Experimentally, In2O3 (Ia-3) has a band gap of 2.7 eV. With HSE06, we obtain for Rh2O3(II)-type In2O3 a theoretical Eg (direct) of 2.48 eV.
In experiments on Li2SiO3 (Cmc21), the density is 2.52 g/cm³ (298 K). Calculations on Li2SiO3 (space group Cmc21) with HSE06 yield a theoretical Eg (direct) of 7.49 eV, a density of 2.54 g cm⁻³ and a signed distance to the hull of all other phases (positive above) of -38 meV per atom.
Calculations on GaInSe3 (space group P61) with HSE06 yield a theoretical Eg (direct) of 2.33 eV.
With HSE06, we obtain for BiTl3Cl6 (space group P42/m) a theoretical Eg (direct) of 3.69 eV.
Calculations on CaSn2O3 (space group Pnma) with HSE06 yield a theoretical Eg (direct) of 2.18 eV and a theoretical band-gap energy (incl. SOC) of 2.11 eV.
With PBE0, we obtain for La2BaF8 (space group C2/m) a theoretical Eg (direct) of 9.90 eV, a density of 5.30 g cm⁻³ and a signed distance to the hull of all other phases (positive above) of 26 meV per atom.
With HSE06, we obtain for Nb8Cu2O21 (space group C2/m) a theoretical Eg (direct) of 2.14 eV.
Calculations on InClF2 (space group P42/mnm) with HSE06 yield a theoretical Eg (direct) of 4.57 eV.
Calculations on Ba3Al2O6 (space group I4/mmm) with HSE06 yield a theoretical Eg (direct) of 3.05 eV.
Calculations on Sr3Mg8Mn(PO4)8 (space group P-3) with PBE0 yield a theoretical Eg (direct) of 6.16 eV, a density of 3.01 g cm⁻³ and a signed distance to the hull of all other phases (positive above) of 13 meV per atom.
Calculations on Ca3In2O6 (space group Pmc21) with HSE06 yield a theoretical Eg (direct) of 3.81 eV.
With r²SCAN, we obtain for ZrBiO4 (space group P2/c) a theoretical Eg (direct) of 0.43 eV.
As measured, ZnAs2 (P21/c) has a band gap of 0.9 eV (298 K). Calculations on monoclinic ZnAs2 with HSE06 yield a theoretical Eg (direct) of 0.94 eV.
With HSE06, we obtain for SnCdAg2S4 (space group I-42m) a theoretical Eg (direct) of 1.31 eV.
With HSE06, we obtain for AlBa3As3 (space group Cmce) a theoretical Eg (direct) of 1.31 eV and a theoretical band-gap energy (incl. SOC) of 1.23 eV.
Calculations on Ga2SeS (space group Pnma) with HSE06+D3 yield a theoretical Eg (direct) of 1.96 eV, a theoretical band-gap energy (incl. SOC) of 1.94 eV, a density of 4.65 g cm⁻³ and a signed distance to the hull of all other phases (positive above) of 7 meV per atom.
When CuLaOTe (P4/nmm) is measured, the band gap is 2.31 eV (293 K, optical absorption edge). Calculations on CuLaOTe (space group P21/m) (spin-unpolarized) with r²SCAN yield a theoretical Eg (direct) of 1.51 eV.
Calculations on CrTi3V8O28 (space group R-3) with HSE06 yield a theoretical Eg (direct) of 2.22 eV.
With r2SCANh, we obtain for BaCu2Te2 (space group Pnma) a theoretical Eg (direct) of 1.34 eV, a theoretical band-gap energy (incl. SOC) of 1.19 eV, a density of 6.65 g cm⁻³ and a signed distance to the hull of all other phases (positive above) of 3 meV per atom.
With HSE06, we obtain for monoclinic ZnSiO3 pyroxene a theoretical Eg (direct) of 5.71 eV.
With HSE06, we obtain for SnInSe3 (space group P-31m) a theoretical Eg (direct) of 1.29 eV and a theoretical band-gap energy (incl. SOC) of 0.71 eV.
Calculations on ZnInON (space group Pca21) with HSE06 yield a theoretical Eg (direct) of 1.36 eV and a theoretical band-gap energy (incl. SOC) of 1.36 eV.
Calculations on BeCd3Te4 (space group I-42m) with HSE06 yield a theoretical Eg (direct) of 1.98 eV and a theoretical band-gap energy (incl. SOC) of 1.68 eV.
In experiments on Cu2HgGeS4 (Pmn21), the band gap is 1.6 eV (high-temperature orthorhombic) and the density is 5.526 g/cm³ (wurtz-stannite, 300 K, X-ray). With HSE06, we obtain for wurtzite-stannite Cu2HgGeS4 (space group Pmn21) a theoretical Eg (direct) of 1.24 eV, a theoretical band-gap energy (incl. SOC) of 1.23 eV, a density of 5.43 g cm⁻³ and a signed distance to the hull of all other phases (positive above) of -20 meV per atom.
With HSE06, we obtain for TaBi3O7 (space group P-1) a theoretical Eg (direct) of 3.92 eV.
With HSE06, we obtain for Nb2Ra2O7 (space group Cmcm) a theoretical Eg (direct) of 3.97 eV, a theoretical band-gap energy (incl. SOC) of 3.91 eV, a density of 7.51 g cm⁻³ and a signed distance to the hull of all other phases (positive above) of 24 meV per atom.
With HSE06, we obtain for AlGaTe3 (space group Cc) a theoretical Eg (direct) of 1.83 eV.
With HSE06, we obtain for PbGe3Se4 (space group R3m) a theoretical Eg (direct) of 0.91 eV.
In experiments on BeTe (F-43m), the smallest direct gap is 4.1 eV (298 K) and the density is 5.09 g/cm³. With HSE06, we obtain for zinc-blende BeTe a theoretical Eg (direct) of 4.47 eV, a density of 5.07 g cm⁻³ and a signed distance to the hull of all other phases (positive above) of -500 meV per atom.
Experiment gives NbNaO3 (Pbcm) a smallest direct gap of 4.45 eV (295 K, spectroscopic ellipsometry) and a band gap of 3.4 eV (photoconductivity). Experiment gives NbNaO3 (natroniobite) a density of 4.4 g/cm³ (natural mineral, specific gravity). Calculations on NbNaO3 (space group R3c) with HSEsol yield a theoretical Eg (direct) of 4.23 eV, a theoretical band-gap energy (incl. SOC) of 4.20 eV, a density of 4.67 g cm⁻³ and a signed distance to the hull of all other phases (positive above) of -45 meV per atom.
Calculations on CoCs3Br5 (space group I4/mcm) with HSE06 yield a theoretical Eg (direct) of 4.14 eV.
Experimentally, CdSrGeS4 (Ama2) has a band gap of 2.6 eV (orthorhombic). With HSE06, we obtain for CdSrGeS4 (space group Ama2) a theoretical Eg (direct) of 3.35 eV and a theoretical band-gap energy (incl. SOC) of 3.35 eV.